Formula, Space group, Case, Functional, Remark, Result, experiment
BeTe, F-43m, Cu on Be's site, "r2SCAN, against HSE06's band edges", -, E_A − E_V 0.38 eV; distance of the deepest charge transition level from the closer band edge 0.38 eV, -
GaAsSe, "Pbam, no. 55", elements: metals, r2SCAN+rVV10, another defect is cheaper, minimum swap energy ΔE_swap over pairs of unlike atoms 2.87 eV, -
BeHgSi2P4, I-4, -, "an optimally tuned hybrid (PBE-based, with a spin-orbit correction)", -, excess of the minimum direct energy gap over E_g as predicted by the optimally tuned hybrid 0.26 eV, -
Cu2ZnSiTeSe3, "Cm, no. 8", substitutional Ni on the Cu site (NiCu), "the study of a defect (r2SCAN, against HSE06's band edges)", -, "formation energy of the defect with the Fermi level at mid-gap, under growth conditions that favour it 1.08 eV", -
Ag2HgSiSe2S2, "C2, no. 5", -, r2SCAN, -, magnetization M 0.00 Bohr magnetons per atom, -
PbNi(BO3)2, "R-3, no. 148", -, HSE06, the magnetic order is undecided, largest site-resolved magnetic moment 1.75 μB; saturation magnetic polarisation J_s 0.00 T; E(lowest non-FM order) − E(FM) -1 meV per magnetic atom, -
RbNi2S2, "I4/mmm, no. 139", -, r2SCAN, -, degree of elongation of the equilibrium particle shape 1; flatness of the Wulff polyhedron 1.14; weighted surface energy of the Wulff shape 0.36 J/m^2; 5 nm particle formation energy -0.679 eV/atom; particle sphericity from the Wulff construction 0.91; proportion of the equilibrium crystal habit covered by {001} faces 6.1 %, -
calcite-type ferric borate, -, (10-14) face, r2SCAN+U, -, VBM depth below vacuum 7.28 eV, -
Ti3InO, "Cmcm, no. 63", -, r2SCAN, -, formation energy from the elements -1.27 eV/atom, -
PbS, Pnma, Br on S's site, a hydrogen-like model (on r2SCAN+rVV10's band mass), a hydrogen-like estimate, donor ionisation energy (E_C − E_D) 0.00 eV; distance of the deepest charge transition level from the closer band edge 0.00 eV, -
Mo32SeS63, P3m1, -, r2SCAN+rVV10, -, crystallographic density D_x 4.94 g/cm3; energy above the convex hull of competing phases 0 meV per atom; atomisation energy per atom 5.04 eV/atom, -
Y16FeW7O48, "P1, no. 1", -, r2SCAN, -, crystallographic density D_x 6.31 g/cm3; energy above the convex hull of competing phases 24 meV per atom; atomisation energy per atom 6.86 eV/atom, -
W4Mo3, "I4/mmm, no. 139", -, r2SCAN, -, bulk modulus B_0 299 GPa, -
Al2GeO4(OH)2, "Pna21, no. 33", -, r2SCAN, -, crystallographic density D_x 3.99 g/cm3; atomisation energy per atom 5.29 eV/atom, -
Cd(C5H3O2N2)(N3), "P21/c, no. 14", -, HSE06, -, calculated electronic band gap 3.28 eV, -
Fe3Pd, Fm-3m, (211) surface, r2SCAN, -, surface energy per unit area 2.16 J/m^2, -
scheelite-type barium tungstate, -, -, HSE06, -, calculated electronic band gap 6.30 eV, -
BaZrTeO6, "P-31c, no. 163", -, r2SCAN, -, magnetization M 0.00 Bohr magnetons per atom, -
antiferrodistortive strontium titanium oxide, -, -, HSE06, -, calculated lowest direct bandgap 3.39 eV, "band gap = 3.2 eV (single crystal, 4.2 K, spectroscopic ellipsometry)"
Ti2GaN MAX phase, -, species: N2, r2SCAN, -, average energy required to remove all N2 7.85 eV per molecule; theoretical gravimetric N2 release capacity 7.8 %, -
PbSi7N10, Pc, -, r2SCAN, -, bulk modulus B_0 171 GPa, -
MnFe14Co, "R3m, no. 160", -, r2SCAN, -, largest site-resolved magnetic moment 3.33 μB; saturation magnetic polarisation J_s 2.61 T; magnitude of the spin polarisation of the Fermi-level density of states 64 %; E(lowest non-FM order) − E(FM) 5 meV per magnetic atom, -
Ca2Pt3Sn5, "Pnma, no. 62", neutral Ca vacancy (VCa), r2SCAN, -, total magnetic moment change ΔM upon vacancy formation 0.00 μB, -
Na2Al2Si3O10, Fdd2, -, r2SCAN, -, crystallographic density D_x 2.18 g/cm3; energy above the convex hull of competing phases 57 meV per atom; atomisation energy per atom 5.98 eV/atom, -
Zr2Pd2Ag, "I4/mmm, no. 139", -, r2SCAN, -, mean atomic volume 18.5 Å^3/atom, -
Mg2Pt6B, "P4/mmm, no. 123", -, r2SCAN, -, mean atomic volume 14.8 Å^3/atom, -
Sc2GeTe4, "Fd-3m, no. 227", -, r2SCAN+rVV10, -, magnetization M 0.00 Bohr magnetons per atom, -
ZnRu2O6, P42/mnm, -, r2SCAN, -, mean atomic volume 10.6 Å^3/atom, -
BiF5, I4/m, -, r2SCAN+rVV10, -, mean atomic volume 14.1 Å^3/atom, volume = 15.26 Å³/atom (diffraction)
W2FeB2, "Immm, no. 71", (112) face, the study of adsorption in HSE06+D4 (starting from r2SCAN's structures), -, ΔE_O* (HSE06+D4) -1.32 eV, -
LaZnGe, "P63/mmc, no. 194", (10-13) face, r2SCAN, -, surface energy per unit area 1.13 J/m^2, -
Sr3Ni6Sb4As2, "Immm, no. 71", -, r2SCAN, -, magnetization M 0.00 Bohr magnetons per atom, -